Calculated properties

Formula	Symmetry	measured	Method	Remark	Result
tetragonal HfNbO4	I41md	-	Boltzmann equation in the hybrid HSE06	without scattering by spins	max-to-min anisotropy ratio of the phonon thermal conductivity at 300 K from HSE06 BTE calculations 1.15; lattice contribution to the thermal conductivity at 300 K, minimized over direction (Boltzmann equation, HSE06 hybrid functional) 10.40 W/m·K; direction-averaged lattice thermal conductivity κ_lat at 300 K from the HSE06 phonon BTE 10.90 W/m·K; directionally averaged HSE06 κ_L at 300 K with 50 nm grains 6.1 W/m·K
BeZnGe2Sb4	I-42m	-	Boltzmann equation in the hybrid HSE06	without scattering by electrons; metallic, and in good metals electrons carry most of the heat; the lattice part leaves out scattering by electrons, so may be too high	max-to-min anisotropy ratio of the phonon thermal conductivity at 300 K from HSE06 BTE calculations 1.13; lattice contribution to the thermal conductivity at 300 K, minimized over direction (Boltzmann equation, HSE06 hybrid functional) 24.62 W/m·K; HSE06 lattice thermal conductivity κ_lat at 300 K, averaged over x, y and z 26.84 W/m·K
orthorhombic magnesium silicon nitride	-	thermal conductivity 23 W/(m K) (ceramic, 300 K)	Boltzmann equation in the hybrid HSE06	-	max-to-min anisotropy ratio of the phonon thermal conductivity at 300 K from HSE06 BTE calculations 1.14; lattice contribution to the thermal conductivity at 300 K, minimized over direction (Boltzmann equation, HSE06 hybrid functional) 53.64 W/m·K; mode-averaged phonon linewidth normalized by frequency at 300 K with the HSE06 hybrid functional 0.4 %; direction-averaged lattice thermal conductivity κ_lat at 300 K from the HSE06 phonon BTE 58.52 W/m·K
HfSiO4	I41/amd	thermal conductivity 11 W/(m K) (polycrystal, 295 K)	Boltzmann equation in the hybrid HSE06	-	max-to-min anisotropy ratio of the phonon thermal conductivity at 300 K from HSE06 BTE calculations 1.18; lattice contribution to the thermal conductivity at 300 K, minimized over direction (Boltzmann equation, HSE06 hybrid functional) 18.85 W/m·K; mode-averaged phonon linewidth normalized by frequency at 300 K with the HSE06 hybrid functional 1.0 %; direction-averaged lattice thermal conductivity κ_lat at 300 K from the HSE06 phonon BTE 19.97 W/m·K
cubic Mg3NiO4	Pm-3m	-	Boltzmann equation in the hybrid HSE06	without scattering by spins	max-to-min anisotropy ratio of the phonon thermal conductivity at 300 K from HSE06 BTE calculations 1.00; direction-averaged lattice thermal conductivity κ_lat at 300 K from the HSE06 phonon BTE 37.68 W/m·K
tetragonal ordered Mg0.2Hg0.8Te	I-4m2	-	Boltzmann equation in the hybrid HSE06	k-mesh untested	max-to-min anisotropy ratio of the phonon thermal conductivity at 300 K from HSE06 BTE calculations 1.24; smallest principal value of the lattice thermal conductivity tensor at 300 K (HSE06) 0.89 W/m·K; direction-averaged lattice thermal conductivity κ_lat at 300 K from the HSE06 phonon BTE 1.03 W/m·K
orthorhombic Cu3InO6	Cmmm	-	Boltzmann equation in the hybrid HSE06	without scattering by spins, k-mesh untested	max-to-min anisotropy ratio of the phonon thermal conductivity at 300 K from HSE06 BTE calculations 1.23; lattice contribution to the thermal conductivity at 300 K, minimized over direction (Boltzmann equation, HSE06 hybrid functional) 11.49 W/m·K; HSE06 lattice thermal conductivity κ_lat at 300 K, averaged over x, y and z 12.9 W/m·K
monoclinic Sc3MoN4	P2/c	-	Boltzmann equation in the hybrid HSE06	without scattering by spins	max-to-min anisotropy ratio of the phonon thermal conductivity at 300 K from HSE06 BTE calculations 1.37; lattice contribution to the thermal conductivity at 300 K, minimized over direction (Boltzmann equation, HSE06 hybrid functional) 10.10 W/m·K; direction-averaged lattice thermal conductivity κ_lat at 300 K from the HSE06 phonon BTE 12.01 W/m·K; directionally averaged HSE06 κ_L at 300 K with 50 nm grains 6.3 W/m·K
monoclinic Fe2O2(TeO3)	P21/c	-	Boltzmann equation in the hybrid HSE06	without scattering by spins	max-to-min anisotropy ratio of the phonon thermal conductivity at 300 K from HSE06 BTE calculations 1.13; lattice contribution to the thermal conductivity at 300 K, minimized over direction (Boltzmann equation, HSE06 hybrid functional) 3.75 W/m·K; direction-averaged lattice thermal conductivity κ_lat at 300 K from the HSE06 phonon BTE 4.02 W/m·K; directionally averaged HSE06 κ_L at 300 K with 20 nm grains 1.79 W/m·K
cubic ordered Zr0.5Ti0.5F3	Fm-3m	-	Boltzmann equation in the hybrid HSE06	without scattering by spins	max-to-min anisotropy ratio of the phonon thermal conductivity at 300 K from HSE06 BTE calculations 1.10; lattice contribution to the thermal conductivity at 300 K, minimized over direction (Boltzmann equation, HSE06 hybrid functional) 3.53 W/m·K; HSE06 lattice thermal conductivity κ_lat at 300 K, averaged over x, y and z 3.67 W/m·K
monoclinic Mg2CoNb2O8	C2/c	-	Boltzmann equation in the hybrid HSE06	without scattering by spins	max-to-min anisotropy ratio of the phonon thermal conductivity at 300 K from HSE06 BTE calculations 1.46; lattice contribution to the thermal conductivity at 300 K, minimized over direction (Boltzmann equation, HSE06 hybrid functional) 3.94 W/m·K; direction-averaged lattice thermal conductivity κ_lat at 300 K from the HSE06 phonon BTE 4.66 W/m·K; directionally averaged HSE06 κ_L at 300 K with 50 nm grains 3.1 W/m·K
rock-salt BaTe	Fm-3m	-	Boltzmann equation in the hybrid HSE06	-	max-to-min anisotropy ratio of the phonon thermal conductivity at 300 K from HSE06 BTE calculations 1.00; lattice contribution to the thermal conductivity at 300 K, minimized over direction (Boltzmann equation, HSE06 hybrid functional) 7.38 W/m·K; mode-averaged phonon linewidth normalized by frequency at 300 K with the HSE06 hybrid functional 1.1 %; direction-averaged lattice thermal conductivity κ_lat at 300 K from the HSE06 phonon BTE 7.38 W/m·K